Computed values

Zr3Co3Ge2Si (#174) | PBEsol | E_f: -0.78 eV atom⁻¹
KLaZr2O6 (P4/mmm) | PBEsol | E_f: -3.30 eV atom⁻¹
VWSe4 (#187) | PET-OMat-S (machine-learned potential) (remark: doubtful: it includes the strain energy of another functional's geometry) | E_f: -0.61 eV atom⁻¹
Hf2BO (R-3m) | LDA | E_f: -1.86 eV atom⁻¹
InGaSSe (P-6m2) | optB88-vdW (remark: doubtful: it includes the strain energy of another functional's geometry) | E_f: -0.58 eV atom⁻¹
2H-SiGe | SCAN (remark: doubtful: it includes the strain energy of another functional's geometry) | E_f: 0.05 eV atom⁻¹
L12 Pt3Ga | PBEsol | E_f: -0.47 eV atom⁻¹; vs experiment: formation enthalpy = -165 kJ/mol (powder, direct synthesis calorimetry at 1373 K)
HfCo4Al8 (#139) | PW91 | E_f: -0.51 eV atom⁻¹
NbWSe3Te (#156) | LAK (remark: doubtful: it includes the strain energy of another functional's geometry) | E_f: -0.54 eV atom⁻¹
HfNbTi2Si4 (#25) | PET-MAD-S 1.6 (machine-learned potential) | E_f: -0.46 eV atom⁻¹
Ba2FeSnO6 (#123) | LDA (remark: doubtful: it includes the strain energy of another functional's geometry) | E_f: -2.57 eV atom⁻¹
Ni4CuAl5 (#187) | PBE (remark: doubtful: it includes the strain energy of another functional's geometry) | E_f: -0.39 eV atom⁻¹
YPtGa (#189) | LAK (remark: doubtful: it includes the strain energy of another functional's geometry) | E_f: -1.16 eV atom⁻¹
4H-SiC (P63mc), started as P63mc | LDA (remark: doubtful: it includes the strain energy of another functional's geometry) | E_f: -0.29 eV atom⁻¹; vs experiment: formation enthalpy = -66.6 kJ/mol (4H)
TiSiO4 (Cmmm) | PBE (remark: doubtful: it includes the strain energy of another functional's geometry) | E_f: -2.77 eV atom⁻¹
rock-salt SnS (#225) | r2SCAN (remark: doubtful: it includes the strain energy of another functional's geometry) | E_f: -0.41 eV atom⁻¹; vs experiment: SnS (Pnma): formation enthalpy = -100 kJ/mol (298 K)
pseudobrookite-type MgTi2O5 | SevenNet-0+D3(BJ) (machine-learned potential) | E_f: -3.07 eV atom⁻¹; vs experiment: formation enthalpy = -2509 kJ/mol (298 K, NIST-JANAF thermochemical tables)
Sc2MnS4Cl2 (#139) | PET-OMat-S (machine-learned potential) | E_f: -1.32 eV atom⁻¹
half-Heusler TiNiSi | PBE | E_f: -0.76 eV atom⁻¹
Hg6SSe5 (#156) | PBEsol | E_f: -0.19 eV atom⁻¹
La2Au4AgPb (R-3m) | RPBE+D3 (remark: doubtful: it includes the strain energy of another functional's geometry) | E_f: -0.72 eV atom⁻¹
Sn3Pb3Si2 (#156) | PBEsol (remark: doubtful: it includes the strain energy of another functional's geometry) | E_f: 0.32 eV atom⁻¹
Mg3CdZn2O6 (#6) | SevenNet-0 (machine-learned potential) | E_f: -1.97 eV atom⁻¹
PbSnSTe (#123) | PBE | E_f: -0.34 eV atom⁻¹
HfZr5N6 (#12) | r2SCAN | E_f: -1.99 eV atom⁻¹
SnGe3S4 (#8) | PET-OMAD-S (machine-learned potential) | E_f: -0.34 eV atom⁻¹
VCo6Ge3Si3 (P6mm) | PBE (remark: doubtful: it includes the strain energy of another functional's geometry) | E_f: -0.28 eV atom⁻¹
Fe2OS (R-3m) | PBEsol (remark: not the ground state) | E_f: -0.44 eV atom⁻¹
BaAl2ZrSe6 (#121) | SevenNet-l3i5 (machine-learned potential) | E_f: -0.96 eV atom⁻¹
MgZrO3 (Amm2) | SevenNet-l3i5 (machine-learned potential) | E_f: -2.70 eV atom⁻¹
AlGa2As3 (#156) | PET-OMAD-S (machine-learned potential) | E_f: -0.35 eV atom⁻¹
Ta2O5 (#139) | PBE | E_f: -2.83 eV atom⁻¹; vs experiment: Ta2O5 (phase not stated): formation enthalpy = -2090 kJ/mol (298 K)